Computed values

At the r²SCAN+rVV10 level, TlAg2RuCl6 in R-3, rhombohedral shows an in-plane electron effective mass m*_ab of 5.5 m_e and an electron m* (∥ c) of 15 m_e.
At the r²SCAN+U+rVV10 level, Cs2KCrCl6 in Fm-3m, cubic shows a ⟨q_Bader⟩(Cs) of 0.88 e, a ⟨q_Bader⟩(K) of 0.84 e, a ⟨q_Bader⟩(Cr) of 1.68 e and a ⟨q_Bader⟩(Cl) of -0.72 e.
According to r2SCAN, La2O2(CN2) in P63/mmc has an E_f of -2.33 eV atom⁻¹.
According to r2SCAN, Mn2FePd8 in C2/m has a density of states at the Fermi level of 0.44 per eV per atom.
According to r²SCAN+rVV10 shifted to the HSE06 gap, RhTc2O8 in C2/m, monoclinic has a calculated offset of the absorption onset above the band gap of 0.00 eV, a direct optical absorption onset E_onset at 10 μm⁻¹ of 0.35 eV, a direct absorption coefficient at 589 nm of 34 per μm and a theoretical maximum power conversion efficiency of a 0.5 μm thick solar cell from direct absorption of 5.8 %.
According to r2SCAN, Ba2Pd2In3 in C2/m has a number of 5p electrons per barium atom in filled states of 6.0, a barycentre of the filled part of the Ba 5p band referenced to the Fermi energy of -14.06 eV, a number of 4d electrons per palladium atom in filled states of 9.4, a barycentre of the filled part of the Pd 4d band referenced to the Fermi energy of -2.92 eV, a number of 5s electrons per indium atom in filled states of 1.3 and a barycentre of the filled part of the In 5s band referenced to the Fermi energy of -5.46 eV.
According to r²SCAN+U, TlBaMoF6 in P-31c, trigonal has an E_VBM − E_VBM(opposite spin) of 1.38 eV and an opposite-spin conduction band edge above the CBM of 0.10 eV.
At the r²SCAN+rVV10 level, La6As5 in C2/m, monoclinic shows a volume scaling exponent of the magnetic moment of -0.06 and a hydrostatic bulk modulus of 57.6 GPa.
At the r2SCAN level, YRhSi3 in Cmmm, orthorhombic shows an absorptive part of the interband relative permittivity at 3 eV of 13 and an absorptive part of the interband relative permittivity at 5 eV of 10.
According to r²SCAN+rVV10, BaPb5Br12 in C2/m, monoclinic has an E_f of -1.25 eV atom⁻¹.
At the HSE06 level, BeGa2S4 in I-4, tetragonal shows a calculated direct gap E_g^dir of 3.88 eV and a calculated E_g^SOC of 3.86 eV.
According to r²SCAN+rVV10, Tl(NH3)2Cl in C2/c, monoclinic has a nearest-neighbour N–H distance of 1.01 Å, a nearest-neighbour H–Cl distance of 2.44 Å and a nearest-neighbour Tl–N distance of 2.58 Å.
At the r2SCAN level, CaIn2Ga in P4/mmm, tetragonal shows a reflectivity at 450 nm of 82 %, a reflectivity at 550 nm of 83 %, a reflectivity at 633 nm of 83 % and a reflectivity at 650 nm of 83 %.
At the r²SCAN+rVV10 level, Zr2PI2 in P-3m1, trigonal shows a number of 4d electrons per zirconium atom in filled states of 3.1, a barycentre of the filled part of the Zr 4d band referenced to the Fermi energy of -3.18 eV, a number of 3p electrons per phosphorus atom in filled states of 3.7, a barycentre of the filled part of the P 3p band referenced to the Fermi energy of -4.36 eV, a number of 5p electrons per iodine atom in filled states of 5.2 and a barycentre of the filled part of the I 5p band referenced to the Fermi energy of -4.31 eV.
According to r2SCAN, Ba2In7Sn in P-4m2, tetragonal has a partial DOS of Ba 5d states at E_F per eV and Ba atom of 0.20, a partial DOS of In 5s states at E_F per eV and In atom of 0.047, a partial DOS of In 5p states at E_F per eV and In atom of 0.21, a partial DOS of Sn 5s states at E_F per eV and Sn atom of 0.091 and a partial DOS of Sn 5p states at E_F per eV and Sn atom of 0.26.
According to r2SCAN, ScZrSi2 in Amm2, orthorhombic has a number of 3d electrons per scandium atom in filled states of 2.0, a barycentre of the filled part of the Sc 3d band referenced to the Fermi energy of -1.88 eV, a number of 4d electrons per zirconium atom in filled states of 3.3, a barycentre of the filled part of the Zr 4d band referenced to the Fermi energy of -2.19 eV, a number of 3p electrons per silicon atom in filled states of 3.0 and a barycentre of the filled part of the Si 3p band referenced to the Fermi energy of -3.46 eV.
At the r²SCAN+rVV10 level, CrPSe3 in Pnma, orthorhombic shows a magnetic transition temperature (MFA) of 204 K, a Curie–Weiss temperature of 204 K and a bandwidth of the spin-wave dispersion of 54 meV.
According to r2SCAN, La4PdGe in Pmmn has a plasma frequency of 2.72 eV, a root-mean-square Fermi velocity of 2.89 ×10⁵ m/s, a ρ·λ of 20.8 ×10⁻¹⁶ Ω m², a minimum plasma frequency of 2.31 eV, a largest principal plasma frequency of 3.02 eV and a ρ_0λ along the best axis of 17.2 ×10⁻¹⁶ Ω m².
According to r2SCAN, Ca4Ga2Sn5 in P2/m has a mean Bader basin volume V_Bader of Ca of 15.7 Å3, a mean Bader basin volume V_Bader of Ga of 27.5 Å3 and a mean Bader basin volume V_Bader of Sn of 37.2 Å3.
At the r²SCAN+rVV10 shifted to the HSE06 gap level, AsTeSe2 in P1, triclinic shows a RI at 589 nm (vibration direction 4° from a) of 3.18, a refractive index at 589 nm at 39° to the c axis of 3.58 and a n(589 nm) at 41° from the b axis of 3.96.
At the r2SCAN level, YB4 in P4/mbm, tetragonal shows a ⟨q_Bader⟩(Y) of 1.79 e and a ⟨q_Bader⟩(B) of -0.45 e.
At the r²SCAN+rVV10 level, C30H35N3O4 in P1 shows an average electron effective mass of 7.40 m_e.
At the r2SCAN level, BaSrNb4O12 in P4/mmm, tetragonal shows a number of 5p electrons per barium atom in filled states of 5.9, a band center ε_5p − E_VBM of occupied Ba states of -10.36 eV, a number of 4d electrons per niobium atom in filled states of 2.5, a band center ε_4d − E_VBM of occupied Nb states of -3.74 eV, a number of 2p electrons per oxygen atom in filled states of 4.9 and a band center ε_2p − E_VBM of occupied O states of -2.32 eV.
At the r2SCAN level, CoNi6Cu in P4/mmm, tetragonal shows a saturation magnetic polarisation J_s of 0.81 T and a spin polarisation at the Fermi level of -64 %.
According to r²SCAN+rVV10, K2BaSrCl6 in P2_1/c, monoclinic has a distance to the convex hull of 68 meV per atom, an atomisation energy per atom of 4.03 eV atom⁻¹ and a ρ_calc of 2.63 g/cm³.
At the r²SCAN+rVV10 level, C11H11CuN3O8 in P-1, triclinic shows an electron density-of-states effective mass of 20 m_e, a N_c at 300 K of 2.2e+21 per cm³, a separation between the lowest conduction band and the next one of the same spin of 0.18 eV, a m*_DOS,h of 18 m_e, an effective density of states in the valence band at 300 K of 2e+21 per cm³ and an E(VB) − E(VB−1) in the spin channel of the valence-band maximum of 0.11 eV.
At the r2SCAN level, Pd4AuSn in C2/m shows an elastic constant C11 of 231 GPa, an elastic constant C12 of 157 GPa, an elastic constant C13 of 123 GPa, an elastic constant C22 of 199 GPa, an elastic constant C23 of 152 GPa and an elastic constant C33 of 203 GPa.
According to r2SCAN, Cs2RuO4 in Pnma, orthorhombic has a calculated band gap E_g of 1.38 eV.
According to r2SCAN, Ti4TaIn3 in I4/mmm, tetragonal has a nearest-neighbour Ti–In distance of 2.84 Å and a nearest-neighbour Ti–Ta distance of 2.84 Å.
According to r2SCAN, BaPd5Ge2 in Immm, orthorhombic has a number of 5p electrons per barium atom in filled states of 5.9, a barycentre of the filled part of the Ba 5p band referenced to the Fermi energy of -13.49 eV, a number of 4d electrons per palladium atom in filled states of 9.4, a barycentre of the filled part of the Pd 4d band referenced to the Fermi energy of -3.16 eV, a number of 4s electrons per germanium atom in filled states of 1.5 and a barycentre of the filled part of the Ge 4s band referenced to the Fermi energy of -9.13 eV.
At the r2SCAN level, Ca2Mg6Sn3 in P-62m, hexagonal shows an interstitial electron count per f.u. of 1.25.
At the HSE06 level, BaCuTeF in P4/nmm shows a calculated band gap E_g of 1.94 eV. Experimentally, it has a band gap of 2.3 eV.